DFT results

Crystal; Symmetry; System; Functional; Remark; Result; experiment
hexagonal Pd6GeSi2; P-62m; -; PBE; -; density of states N(E) averaged over approximately E_F ± 0.2 eV 0.236 states/eV per atom; -
hexagonal CuGaO2; P-6m2; -; MACE-MPA-0 (machine-learned potential); -; "Voigt–Reuss–Hill shear modulus 13.77 GPa; Hill-averaged Young's modulus 40.03 GPa; elastic tensor component C11 148.9 GPa; elastic tensor component C12 144.8 GPa; elastic tensor component C13 129.0 GPa; elastic tensor component C33 201.2 GPa"; -
monoclinic Mg4CdZnO6; P2/m; at 12 gigapascals; PBEsol; -; static relative permittivity 12.4; -
TiSnS4; C2/m; -; PBE+D3(BJ); doubtful; density of states N(E) averaged over approximately E_F ± 0.2 eV 0.169 states/eV per atom; -
rhombohedral AgZn; R-3m; -; PBEsol; -; "ρ 9.355 g/cm3; mean distance to the closest neighbouring atom 2.746 angstrom; lattice constant a 2.838 angstrom; lattice parameter c 13.22 angstrom; shortest interatomic distance involving Ag 2.746 angstrom"; -
CaH2O2; P-3m1; +4.5% biaxial strain in the (0001) plane; r2SCAN+D4; -; cell volume per atom 11.3 Å3/atom; unstrained CaH2O2 (P-3m1): volume = 10.96 Å³/atom (298 K, diffraction)
MnBi2Te4; -; nanosheet, both in-plane lattice constants changed by +3%; WC; -; max. atomic spin moment m_s 4.316 μB; -
SnGeSe4; -; sheet, -1.2% biaxial strain in its plane; PBEsol; -; electron affinity χ 5.44 eV; -
orthorhombic PtRh2Ni3Al6; Pmm2; +4.5% equibiaxial strain in (100); PBEsol; -; cell volume per atom 13.3 Å3/atom; -
rock-salt PbSe; Fm-3m; -; MACE-MPA-0 (machine-learned potential); -; formation energy from the elements -0.58 eV atom⁻¹; formation enthalpy = -102.9 kJ/mol (298 K)
hcp Zn; P6_3/mmc; -; PET-OMAD-S (machine-learned potential); -; "Voigt–Reuss–Hill shear modulus 16.56 GPa; Hill-averaged Young's modulus 46.87 GPa; elastic tensor component C11 112.2 GPa; elastic tensor component C12 90.90 GPa; elastic tensor component C13 79.37 GPa; elastic tensor component C33 107.8 GPa"; shear modulus = 36 GPa (hcp, commercial purity), Young's modulus = 100 GPa (hcp), C11 = 161 GPa (hexagonal, single crystal, 298 K, adiabatic), C12 = 36.4 GPa (single crystal, 300 K), C13 = 50.1 GPa (single crystal, 298 K, adiabatic), C33 = 61 GPa (hcp, single crystal, 298 K)
rhombohedral MnPSe3; R-3; at 4 gigapascals; HSE06; -; net magnetization 0.00 μB per atom; -
trigonal CdZn2S3; P3m1; +1.5% axial strain in the [11-20] direction; CHGNet 0.3.0 (machine-learned potential); -; "strain energy per atom 0.673 meV per atom; stress along the uniaxial loading direction (positive for tension) 0.686 GPa"; -
Ba4Y2ScSbSe10; Cm; -; r2SCAN; -; cell volume per atom 30.3 Å3/atom; -
hexagonal GaP; P6_3/mmc; at 3 gigapascals; GFN1-xTB (tight binding); -; cell volume per atom 24.9 Å3/atom; GaP (F-43m) at ambient pressure: volume = 20.24 Å³/atom (diffraction)
hexagonal NbWS4; P-6m2; +1.5% equibiaxial strain in (0001); PBE+D3(BJ); -; cell volume per atom 18.5 Å3/atom; -